formula	symmetry	case	expt.	functional	remark	result
Bi2Ni4O9	P21	-	-	PBE+U	-	a-axis length 5.957 angstrom; lattice parameter b 8.367 angstrom; c 7.772 angstrom; interaxial angle β in the conventional cell 92.50 deg
In4AsPSb2	Pm	-1% uniaxial strain along [100]	-	DFT (PBE)	-	a-axis length 6.264 angstrom; lattice parameter b 4.506 angstrom; c 9.047 angstrom; density ρ 5.258 g/cm^3; nearest-neighbor distance averaged over all atoms 2.679 angstrom; minimum distance from In to its nearest neighbors 2.590 angstrom
TaVO5	Pm	-	-	DFT (PBE)	-	a-axis length 3.838 angstrom; lattice parameter b 3.678 angstrom; c 6.582 angstrom; density ρ 5.736 g/cm^3; nearest-neighbor distance averaged over all atoms 1.828 angstrom; interaxial angle β in the conventional cell 103.7 deg
FePd2Pt	Pmmm, no. 47	[010] axis strained uniaxially by -0.8%	-	DFT (PBEsol)	-	a-axis length 2.709 angstrom; lattice parameter b 3.796 angstrom; c 5.471 angstrom; density ρ 13.69 g/cm^3; nearest-neighbor distance averaged over all atoms 2.666 angstrom; minimum distance from Pt to its nearest neighbors 2.709 angstrom
IrCu2Al3	Fmm2	at 3 GPa	-	r2SCAN meta-GGA	-	a-axis length 4.585 angstrom; lattice parameter b 8.256 angstrom; c 8.521 angstrom; density ρ 8.242 g/cm^3; nearest-neighbor distance averaged over all atoms 2.404 angstrom; minimum distance from Cu to its nearest neighbors 2.292 angstrom
ordered W0.75Mo0.25S0.75Se1.25	Cm, no. 8	(100) plane strained biaxially by -1.6%	-	PBE+D3(BJ)	-	a-axis length 25.85 angstrom; lattice parameter b 3.179 angstrom; c 5.505 angstrom; density ρ 8.553 g/cm^3; nearest-neighbor distance averaged over all atoms 2.450 angstrom; minimum distance from S to its nearest neighbors 2.395 angstrom
orthorhombic MgSiN2	Pna21	-	a = 5.272, b = 6.473, c = 4.986 Å (300 K, time-of-flight neutron powder diffraction, on the paper's own axes), density 3140 kg/m³ (ceramic, 300 K)	DFT (PBE)	-	a-axis length 5.309 angstrom; lattice parameter b 6.495 angstrom; c 5.027 angstrom; density ρ 3.081 g/cm^3; nearest-neighbor distance averaged over all atoms 1.836 angstrom; minimum distance from N to its nearest neighbors 1.745 angstrom
AuHO2	-	sheet	-	DFT (PBE)	doubtful	a-axis length 3.081 angstrom